First-principles data

Q: What does r²SCAN give for Gd2HgS4 [Fd-3m, No. 227]?
A: The atomic volume is 26 Å^3/atom.

Task: estimate the r²SCAN result for YbAu2 [I4/mmm, No. 139].
Answer: atomic volume 21 Å^3/atom
In experiments on YbAu2 (I4/mmm), the volume is 19.53 Å³/atom (diffraction).

Q: What does r²SCAN give for zinc hexafluorosilicate (ZnSiF6) [R-3, No. 148]?
A: The atomic volume is 11 Å^3/atom.

Task: estimate the r²SCAN result for ZrRhGa [P-62m, No. 189].
Answer: atomic volume 17 Å^3/atom

Task: estimate the r²SCAN result for MgZnS2 [P-4m2, No. 115].
Answer: atomic volume 21 Å^3/atom

Q: What does r2SCANh give for CaLa2SnO6 [R-3, No. 148]?
A: The atomic volume is 14 Å^3/atom.

Task: estimate the B3LYP result for zinc-blende GaP [F-43m].
Answer: atomic volume 21 Å^3/atom
In experiments on GaP (F-43m), the volume is 20.24 Å³/atom (diffraction).

Task: estimate the r²SCAN result for RbTbTe2 [R-3m].
Answer: atomic volume 38 Å^3/atom